First-principles data

DFT-r2SCAN gives Ag₃Ca₃AsP₂ [P6̄2m, No. 189] (P6̄2m ordering, 44% unlike pairs) a V/N of 20 Å³ per atom.
DFT-PBEsol gives C14 Os₂Y [P6₃/mmc, No. 194] (-4.5% biaxial strain parallel to (0001)) a V/N of 17 Å³ per atom.
DFT (LDA) gives Cu₂InKO₄ [Amm2, No. 38] (remark: doubtful: the cells may be in different spin or electronic states, so their differences needn't come from the stated change) a V/N of 12 Å³ per atom.
DFT-PBE predicts that ZnYbS₂ [R3̄m, No. 166] (at p = 8 GPa) has a V/N of 18 Å³ per atom.
PBE+D3(BJ) predicts that ReSTe [R3m, No. 160] has a V/N of 20 Å³ per atom. When ReSTe (F-43m) is measured, the volume is 21.19 Å³/atom (diffraction).
AM05 predicts that VNa₃As₂Cl₂ [Fmm2, No. 42] (at p = 0.5 GPa) has a V/N of 24 Å³ per atom.
PET-MAD-S 1.6 (machine-learned potential) predicts that MoNb₅C₃B₃ [P3m1, No. 156] (at p = 7.5 GPa) has a V/N of 11 Å³ per atom.
DFT (LDA) gives hcp metallic rhodium a V/N of 13 Å³ per atom. In the lab, Rh (Fm-3m) shows a volume of 13.75 Å³/atom (diffraction).
DFT-PBE gives Al₂GaP₃ [Cc, No. 9] (+2.4% biaxial strain parallel to (010)) a V/N of 22 Å³ per atom.
MACE-MPA-0 (machine-learned potential) gives Pd₂LaSb₂ [P4/nmm, No. 129] (+1% biaxial strain parallel to (100)) a V/N of 23 Å³ per atom.
DFT-r2SCAN predicts that Ag₂Se (disilver selenide) [I4/mmm, No. 139] has a V/N of 22 Å³ per atom. Measurements on Ag2Se (P212121) find a volume of 19.86 Å³/atom (290 K, diffraction).
DFT-r2SCAN gives ZnSnN2 [R3m] a V/N of 14 Å³ per atom.